Simulation summary

La₂VCo₁₆ [R3m] by PBE → magnetization M 1.05 Bohr magnetons per atom
SrRuO₃ [Imma], +1.5% (001) biaxial strain by r²SCAN → magnetization M 0.40 Bohr magnetons per atom; vs lab value: unstrained SrRuO3 (Pnma): saturation moment per atom 0.32 μB
VPt₂Te₆, 2D slab by PBE → magnetization M 0.18 Bohr magnetons per atom
Co2InNi [Cmmm], on the lattice of Co2PdNi by revTPSS → magnetization M 0.75 Bohr magnetons per atom
Re₂FeCo₂₀B₆ [Fm3̄m] by PBE → magnetization M 0.68 Bohr magnetons per atom
SrFe2P4O14 [P-1], spins alternating (001) planes by PBEsol → magnetization M 0.00 Bohr magnetons per atom
SnMo2ReS8 [P-6m2] by PBEsol → magnetization M 0.03 Bohr magnetons per atom
MnFeF₄ [Cmmm] by LDA → magnetization M 0.17 Bohr magnetons per atom
Fe₅Co₂PtNi₂ [P4/mmm] by PBE → magnetization M 1.89 Bohr magnetons per atom
Lu₂CoSi₄O₁₂ [C2/m] by PBE+U → magnetization M 0.16 Bohr magnetons per atom
Ni₆InPb [Pmm2] by PBE → magnetization M 0.00 Bohr magnetons per atom
Cr₃RuAg₄B₂ [P4/mbm] by PBE → magnetization M 0.38 Bohr magnetons per atom
Sb2MnFeO6 [R3] by PBE+U → magnetization M 0.10 Bohr magnetons per atom
Re₂MnO₆ [P4₂/mnm] by PBE+U → magnetization M 0.48 Bohr magnetons per atom
CoAl [P6₃/mmc] by LAK → magnetization M 0.49 Bohr magnetons per atom
Li₄Fe₃CoSe₈ [R3̄m] by LDA → magnetization M 0.19 Bohr magnetons per atom
Hf₃V₂N₅ [Immm] by PW91 → magnetization M 0.29 Bohr magnetons per atom
ordered W₀.₅Mo₀.₅Co₃ [P6̄m2] by SCAN → magnetization M 0.42 Bohr magnetons per atom
VW₃Se₄Te₄ [P3m1] by r2SCAN+rVV10 → magnetization M 0.08 Bohr magnetons per atom
PdNi3 [Cmmm], -1.2% biaxial strain in the (100) plane by PBEsol → magnetization M 0.56 Bohr magnetons per atom; vs lab value: unstrained Ni0.75Pd0.25 (alloy, Fm-3m): saturation moment per atom 0.59 μB
NiAu₄ [Im3̄m], keeping the NiHg₄ lattice by PBEsol → magnetization M 0.01 Bohr magnetons per atom
TiNbCo₆ [P6̄m2], sheared by +1.5% between the [0001] and [11̄00] axes by PBEsol → magnetization M 0.00 Bohr magnetons per atom
EuTiO₃ [Pm3̄m] by LDA (VWN) → magnetization M 1.37 Bohr magnetons per atom; vs lab value: EuTiO3 (perovskite, slightly tetragonal at low temperature, I4/mcm): saturation moment per atom 1.346 μB (powder, SQUID magnetometry)
W₂CoAl₅ [P4/mmm], +1.5% strain along [100], no Poisson relaxation by PBE → magnetization M 0.21 Bohr magnetons per atom
Sr₂AlMnO₅F [Pmmm] by PBEsol (remark: not the ground state) → magnetization M 0.30 Bohr magnetons per atom
Y2CoAg [P4/mmm] by PBE → magnetization M 0.13 Bohr magnetons per atom
EuAl₂S₄ [Cccm] by PBE+U → magnetization M 1.00 Bohr magnetons per atom
L12 Fe3Ni [Pm-3m], on the lattice of Fe3Pt by PW91 (remark: doubtful: the cells may be in different spin or electronic states, so their differences needn't come from the stated change) → magnetization M 2.04 Bohr magnetons per atom
VS₂, 2D slab by WC (remark: doubtful) → magnetization M 0.00 Bohr magnetons per atom
RbVO₂ [P4/mmm], keeping the KVO₂ lattice by PBEsol → magnetization M 0.50 Bohr magnetons per atom
Fe₂Co₂N [P4/mmm], -1.6% (001) biaxial strain by r²SCAN → magnetization M 1.74 Bohr magnetons per atom
MgFeF₄ [Cmmm], -2.25% uniaxial deformation along [001] by PBE+U → magnetization M 0.67 Bohr magnetons per atom